At the PET-OMAD-S (machine-learned potential) level, KMgPO4 (P21/c) shows a V/N of 14.8 Å³/atom.
According to SevenNet-l3i5 (machine-learned potential), Ni3P2 (P-4m2) has a V/N of 12.3 Å³/atom.
According to PET-OMat-S (machine-learned potential), Mn2Al3Ga3 (Cmm2) has a V/N of 14.4 Å³/atom.
According to rev-vdW-DF2, monoclinic AlSbSe (Cm, no. 8) has a V/N of 29.5 Å³/atom.
According to MACE-MPA-0 (machine-learned potential), orthorhombic Ni<sub>2</sub>Fe (Pnma, no. 62) has a V/N of 11.3 Å³/atom.
According to DFT-PBEsol, orthorhombic Hg<sub>2</sub>ZnMgSeTe<sub>3</sub> (Pmm2, no. 25) has a V/N of 30.9 Å³/atom.
According to DFT-PBEsol, triclinic Sn<sub>2</sub>HgCdAg<sub>4</sub>S<sub>4</sub>Se<sub>4</sub> (P1, no. 1) (pressure: 3 GPa) has a V/N of 23.7 Å³/atom.
According to revTPSS, Cr2GaC MAX phase (P63/mmc) (-3% biaxial strain in the (0001) plane) has a V/N of 10.4 Å³/atom.
According to PET-OMAD-S+D3(BJ) (machine-learned potential), monoclinic benzene (C6H6) (P21/c) has a V/N of 8.8 Å³/atom. When C6H6 (P21/c) is measured, the volume is 8.37 Å³/atom (120 K, diffraction).
At the MACE-MPA-0 (machine-learned potential) level, tetragonal SnAl<sub>2</sub>BaO<sub>6</sub> (P4/mmm, no. 123) shows a V/N of 11.3 Å³/atom.
According to DFT-PBEsol, orthorhombic hafnium titanate (HfTiO<sub>4</sub>) (Cmmm, no. 65) has a V/N of 11.3 Å³/atom.
At the N12 level, trigonal NiIr<sub>2</sub> (P-3m1, no. 164) shows a V/N of 13.0 Å³/atom.
According to DFT-PBEsol, trigonal Sn<sub>9</sub>Si<sub>2</sub>C (P3m1, no. 156) (uniaxial strain ε = -1.6% along [1-100]) has a V/N of 28.6 Å³/atom.
According to DFT-PBEsol, hexagonal Ir<sub>3</sub>PtGe<sub>2</sub> (P-6m2, no. 187) has a V/N of 14.4 Å³/atom.
At the DFT-r2SCAN level, orthorhombic Al<sub>4</sub>Cu<sub>3</sub>CoTa<sub>4</sub> (Amm2, no. 38) (pressure: 10 GPa) shows a V/N of 13.5 Å³/atom.
According to DFT-r2SCAN, orthorhombic Co<sub>2</sub>MgAsP (Fmm2, no. 42) (Fmm2 site ordering) has a V/N of 13.8 Å³/atom.